{"compound": "lawrencite (FeCl2)", "space_group": "R-3m", "method": "PBE", "lattice constant a [Å]": 3.532, "lattice constant c [Å]": 20.552, "measured": "a = 3.593, c = 17.6 Å (CdCl2 type, 298 K)"}
{"compound": "α-iron orthosilicate", "method": "PBE0", "lattice constant a [Å]": 10.492, "lattice constant b [Å]": 6.080, "lattice constant c [Å]": 4.821, "measured": "a = 10.488, b = 6.098, c = 4.822 Å (neutron powder diffraction, on the paper's own axes)"}